DFT results

crystal & space group & measured & functional & remark & result \\
\hline
RbCdScTe₃(130) slab & Cmcm & - & r²SCAN+rVV10 & - & E_surf 0.38 J/m^2 \\
GdCuAl₃(110) slab & I4mm & - & DFT (r2SCAN) & - & E_surf 1.50 J/m^2 \\
Cu₂ZnSiTe₂S₂(100) slab & C2 & - & DFT (r2SCAN) & may be polar & E_surf 0.87 J/m^2 \\
NiTe₂O₅ & Pnma & - & r²SCAN+U & - & computed Kane energy EP of the lowest direct interband transition 0.50 eV; computed absorption onset relative to the band gap 0.06 eV; Δn(589 nm) 0.176; index of refraction at 589 nm 2.33 \\
Hf₄Cd₂O & C2/m & - & DFT (r2SCAN) & - & heat of formation -0.78 eV atom⁻¹ \\
Cs2TeS2 & Cmc21 & - & r²SCAN+rVV10 & - & crystal density 4.27 g/cm3; signed distance to the hull of all other phases (positive above) -38 meV/atom; cohesive energy (E_coh) 3.09 eV atom⁻¹ \\
KGe₂N₃ & Cmc2₁ & - & DFT (r2SCAN) & - & volume per atom 13.1 Å³ per atom \\
huanzalaite (MgWO₄) & - & refractive index = 2.2027 (at 633 nm, greatest principal value, prism coupler) & r²SCANh, of the electrons alone, at long wavelengths & - & n_max − n_min 0.194; refractive index 1.987 \\
LaTe2 & Pma2 & - & DFT (r2SCAN) & - & total magnetic moment per atom 0.00 μB/atom \\
Y6C2N & C2/m & - & G0W0@r²SCAN & - & inelastic lifetime τ of 2 eV electrons in the G0W0 approximation 2.39 fs; inelastic mean free path (IMFP) of 2 eV electrons from G₀W₀ 1.0 nm; inelastic mean free path (IMFP) of 5 eV electrons from G₀W₀ 0.4 nm; inelastic lifetime τ of 2 eV holes in the G0W0 approximation 4.4 fs; inelastic scattering length of holes at 2 eV in the G0W0 approximation 0.6 nm \\
CrB-type YGe & Cmcm & - & optB86b-vdW & - & total magnetic moment per atom 0.00 μB/atom \\
Hf₃Zn₃N & Fd3̄m & - & DFT (r2SCAN) & - & lowest Γ-point optical vibrational wavenumber 82 1/cm; highest zone-centre vibrational wavenumber excluding the longitudinal-optical (LO) shift 567 1/cm \\